Simulation summary

Ti12AlIn3N4 (Im-3m) was studied in MACE-MPA-0 (machine-learned potential), where its incompressibility equals 128 GPa.
Within PBE0@PBE, a slab model of the (11-20) surface of GeTe (germanium telluride) (slab thickness of about 13 Å) is found to have an electron affinity of 3.70 eV.
Within HSE06@PBE, a (001) slab of galena (lead sulfide) (Fm-3m) (d_slab = 17.7 Å) is found to have an ionization potential of 4.58 eV. In experiments on PbS (Fm-3m), the ionisation energy is 5 eV (photoemission threshold).
A neutral O monovacancy (V_O) (site 4 of 4) in Ta3NbN4O4 (Cm) (36-atom supercell, elemental reference states) was studied in PBEsol, where its formation enthalpy equals 5.74 eV.
A neutral Si-on-Ge antisite (Si_Ge) (next to 1 Ge and 3 Si) in Ge3Si (P6_3mc) (Ge-rich case, periodic cell with 32 atoms) was studied in PBEsol (remark: doubtful: it includes the strain energy of another functional's geometry), where its formation enthalpy equals -0.17 eV.
Within PBEsol, KNbS3 (R3m) (remark: doubtful: the gap is so narrow that the bands may be inverted) is found to have a m_e* of 0.42 mₑ.
Within PET-MAD-S 1.6 (machine-learned potential), Pd2TeS3 (Pc) (remark: doubtful: it relaxed to a cell whose proportions differ from the given one's by over 8%) is found to have a cell volume per atom of 22.0 Å³/atom.
Nb3C2 (P4/mbm) was studied in PET-OMAD-S (machine-learned potential), where its incompressibility equals 265 GPa.
beta-AlGaO3 was studied in HSE06@PBE, where its calculated smallest direct gap equals 5.017 eV. Experimentally, AlGaO3 (alloy, R-3c) has a band gap of 6.45 eV (film, XPS energy-loss onset).
Within PET-MAD-S 1.6 (machine-learned potential), a Nb-on-Ti substitution (Nb_Ti) in HfTiSi4 (P2/c) (1 of 4 replaced) is found to have an energy of substitution of -0.16 eV.
CuPt (P4/mmm) was studied in PBE, where its mean Fermi velocity ⟨v_F⟩ equals 4.122 10⁵ m/s.
Within PBE, a neutral F interstitial (F_i) in HfZr3O8 (Pmm2) (cell size N_atoms = 24) is found to have a calculated maximum gap around the Fermi energy of 3.932 eV and a calculated HOMO-LUMO gap of 0.000 eV.
defect stannite zinc indium selenide (I-42m) was studied in PBEsol, where its calculated smallest direct gap equals 0.798 eV. In the lab, ZnIn2Se4 (I-42m) shows a band gap of 1.82 eV (film, 293 K, optical absorption).
Within LDA, NaNbO3 (R3c) is found to have a lattice parameter along the a axis of 5.422 angstrom, a c of 13.58 angstrom, a density ρ of 4.724 g/cm^3 and a mean Nb–neighbor distance (6 nearest neighbors) of 1.978 angstrom. Measurements on NaNbO3 (R3c) find a = 5.481, c = 13.685 Å (12 K, neutron powder diffraction). Measurements on NaNbO3 (perovskite type) find a density of 4.556 g/cm³ (X-ray cell volume).
GeP3 (R-3m) was studied in PBEsol, where its enthalpy of formation equals -0.06 eV/atom.
Within PBE, a (11-20)-oriented WMoC surface (R3m) (d_slab = 6.0 Å) is found to have a WF of 4.05 eV.
Within LDA (VWN), a 2D form of CdCl2 (cadmium chloride) (R-3m) (1L) is found to have a calculated VBM–CBM gap of 3.76 eV. Experiment gives bulk CdCl2 (R-3m) a band gap of 6.4 eV (single crystal, near-normal-incidence reflectance).
A 2D form of Bi2Te3 (bismuth telluride) (R-3m) (3-layer) was studied in LDA, where its ionization potential equals 5.18 eV. When Bi2Te3 (R-3m) is measured, the ionisation energy is 5.3 eV (photoemission threshold).
Within optB88-vdW, WMoTeSSe2 (Pm) (remark: doubtful) is found to have a m_e* of 0.57 mₑ.
a (110)-oriented SnSeS surface (Imma) (d_slab = 8.1 Å) was studied in HSE06@PBE, where its calculated smallest direct gap equals 1.416 eV.
A Cd-on-In substitution (Cd_In) (site 1 of 6) in In6PAs3Sb2 (P3m1) (1 of 18 replaced) was studied in r2SCAN (remark: doubtful: it includes the strain energy of another functional's geometry), where its energy of substitution equals 0.66 eV.
An Au-on-Cu substitution (Au_Cu) (site 1 of 3) in AgCu5Sn2 (Amm2) (doped with 5% gold) was studied in PBEsol, where its lattice parameter along the a axis equals 4.334 angstrom, its cell parameter along the b axis equals 5.656 angstrom, its c equals 9.696 angstrom, its mean dopant-site bond length (CN = 12) equals 2.807 angstrom and its per-atom volume change ΔV/V_0 equals 1.548 %.
Within AM05, a slab model of the (111) surface of NbZn3 (thickness ≈ 9 Å, Ir substituted for the outermost Zn) is found to have a WF of 5.06 eV.
A neutral Ti-on-Ge antisite (Ti_Ge) in TiGeO4 (I4_1/a) (24-atom supercell, elemental reference states) was studied in LDA (remark: doubtful: it includes the strain energy of another functional's geometry), where its formation enthalpy equals -4.27 eV.
a (11-20)-oriented AlGaMgO4 surface (R3m) (d_slab = 7.9 Å) was studied in PBEsol, where its electron affinity equals 3.31 eV.
Substitutional Pt (Pt_Ir) in fcc iridium (1 of 27 replaced) was studied in r2SCAN, where its electronic DOS in a window of about ±0.4 eV centered on the Fermi energy equals 0.884 states/eV per atom.
Within LDA, a (100) slab of Ca2CuO2Cl2 (calcium copper oxychloride) (I4/mmm) (d_slab = 5.7 Å) is found to have a ⟨d_NN⟩ of 2.261 angstrom, a film thickness (nucleus to nucleus) of 3.974 angstrom and a minimum atomic pair distance r_min of 1.883 angstrom.
A Lu-on-Y substitution (Lu_Y) in YRu3B2 (P6/mmm) (doped with 16.7% lutetium) was studied in r2SCAN, where its lattice parameter along the a axis equals 5.475 angstrom, its c equals 3.019 angstrom, its mean dopant-site bond length (CN = 20) equals 3.117 angstrom and its per-atom volume change ΔV/V_0 equals -0.262 %.
a (111)-oriented NiCu2 surface (Fm-3m) (d_slab = 9.3 Å) was studied in PBEsol, where its γ_surf equals 1.29 J/m2.
Within PET-OMAD-S (machine-learned potential), Hf3Zr (Imm2) is found to have an enthalpy of formation of 0.00 eV/atom.
Within r2SCAN, InWO3 (Pm-3m) is found to have a cell volume per atom of 12.6 Å³/atom.
Within HSE06@PBE, a (010) slab of herzenbergite (tin monosulfide) (d_slab = 4.0 Å) is found to have a calculated smallest direct gap of 1.983 eV. Experiment gives bulk SnS (orthorhombic, Pnma) a smallest direct gap of 1.3 eV (approximate).